According to r2SCAN meta-GGA, AgNaTe (Pnma) has an ε∞ (r2SCAN) of 7.82.
At the r2SCANh level, Li2ZnCl4 (I-4) shows a magnetization M of 0.0 μB per atom.
According to r2SCAN meta-GGA, CuK2O3 (Cmc21) has a volume of 18 A^3/atom.
According to r2SCAN+rVV10, Sr(OH)F (P-421m) has a magnetization M of 0.0 μB per atom.
At the r2SCAN+rVV10 level, ThBa2Te4 (Cmmm) shows a density ρ of 5.18 g/cm3, an E_hull (compound itself excluded from the hull) of 70 meV/atom and an E_coh of 4.75 eV/atom.
According to r2SCAN meta-GGA, W2BaNaO6 (P4/mmm) has an E_f of -2.4 eV/atom.
According to r2SCAN meta-GGA, BaGa2O4 (Cccm) has a density ρ of 5.04 g/cm3, an E_hull (compound itself excluded from the hull) of 131 meV/atom and an E_coh of 5.04 eV/atom.
According to r2SCAN+U+rVV10, CrMn2Cl6 (C2/m) has a volume of 22 A^3/atom.
According to DFT (PBE), Os4CaB4 (P42/n) has a shear elastic modulus of 84 GPa and a Young's modulus (Y) of 226 GPa.
According to r2SCAN meta-GGA, RhCoFe6 (I4/mmm) has an E_f of -0.1 eV/atom.
According to r2SCAN+rVV10, Rb3BiBr6 (P21/c) has a bulk modulus B of 13 GPa.
According to r2SCAN+U, Be3CoO4 (I-42m) has an E_f of -2.5 eV/atom.
According to DFT (PBE), AgPO3 (I41) has a volume of 28 A^3/atom. Experiment gives AgPO3 (P21/c) a volume of 13.11 Å³/atom (diffraction).
At the r2SCAN+D4 level, P2Br4Cl2O (P-1) shows a density ρ of 2.92 g/cm3.
According to r2SCAN+rVV10, PtAcSb (P63/mmc) has a density ρ of 11.16 g/cm3, an E_coh of 5.56 eV/atom and a total DOS at the Fermi energy of 0.19 per eV per atom.
According to r2SCAN+rVV10, Mg2RbHTe2 (P4/mmm) has a bulk modulus B of 29 GPa.